[HSE] Cd4ZnSe5 (No. 82), -3.6% isotropic strain within the (001) plane: volume per atom = 27.0 Å3/atom
[GGA-PBEsol] La2Li3AlSn4 (No. 115): volume per atom = 22.5 Å3/atom
[GGA-PBEsol] Ge3Si3C2 (Pm), +0.5% biaxial strain in the (001) plane: volume per atom = 16.2 Å3/atom
[GFN1-xTB (tight binding)] willemite-II Si3N4 (No. 220), +0.5% isotropic strain within the (001) plane: volume per atom = 10.5 Å3/atom; vs experiment: unstrained Si3N4 (P63/m): volume = 10.40 Å³/atom (295 K, diffraction)
[PET-OMat-S (machine-learned potential)] Sr2CaCoS6 (No. 14): volume per atom = 22.2 Å3/atom
[GFN1-xTB (tight binding)] B5PAs3Sb (No. 160), +1% isotropic strain within the (10-10) plane: volume per atom = 13.7 Å3/atom
[MEAM (force field)] VNi7 (No. 225): volume per atom = 11.6 Å3/atom
[r²SCAN] SrCu2O2 (No. 141), +1.5% isotropic strain within the (110) plane: volume per atom = 14.8 Å3/atom
[DFT-LDA] AgCa2AlTe4 (I-42m): volume per atom = 35.0 Å3/atom
[MACE-MPA-0 (machine-learned potential)] Ba3SrAu2O (Cmme): volume per atom = 33.2 Å3/atom
[r2SCAN+D3(BJ)] Zr3S3Se2Te (No. 8), -4.5% isotropic strain within the (001) plane: volume per atom = 23.8 Å3/atom
[HSE] SrAu3 (R-3m): volume per atom = 24.6 Å3/atom